Simulation summary

1. Sr3Si2As4 (#15), (001) surface plane, 6.2 Å thick layer: DFT (PBEsol) E_surf 0.46 J m-2
2. YSeF (P63/mmc), (11-20) surface, 7.9 Å film: DFT (PBEsol) E_surf 0.72 J m-2
3. ordered W0.5Mo0.5Ge2 (#65), (010) surface plane, 12.3 Å thick layer: DFT (PBEsol) DOS within ~0.2 eV of E_F 0.653 states/eV per atom
4. In6GaAs6Sb (P1), neutral As interstitial, 28-atom cell, from the pure elements: DFT (r2SCAN) (remark: doubtful) ΔE_f 2.59 eV
5. rock-salt ScS (#225), selenium incorporated on the sulfur sublattice (SeS), 1/16 substitution: hybrid DFT (HSE06) DOS within ~0.4 eV of E_F 0.444 states/eV per atom
6. RbYIn2Cl6 (R3), Br substituting for Cl (site 2 of 2), 1 in 24: DFT-LDA (remark: doubtful: it includes the strain energy of another functional's geometry) ΔE_sub 0.34 eV
7. Co2B2O5 (#2): r2SCAN+rVV10 largest local magnetic moment (spin contribution) 2.646 μB
8. TaIrSi (Pnma), Hf substituting for Ta, 25% Hf: r2SCAN+SOC DOS within ~0.4 eV of E_F 0.365 states/eV per atom
9. zircon-type CrLuO4: MACE-MPA-0 (machine-learned potential) V/N 13.0 Å³/atom; vs experiment: volume = 12.71 Å³/atom (diffraction)
10. RuRh2Co intermetallic (#123), (110) surface plane, 3.7 Å thick layer: DFT (PBEsol) E_surf 2.88 J m-2
11. HfZrV2S8 (C2/m): HSE06+D3(BJ) (remark: doubtful: it includes the strain energy of another functional's geometry) formation energy from the elements -1.43 eV/atom
12. potassium barium cadmium telluride K2BaCd2Te4 (#12), (010) surface plane, 9.2 Å thick layer: HISS calculated smallest valence-to-conduction band gap at the same k-point 1.679 eV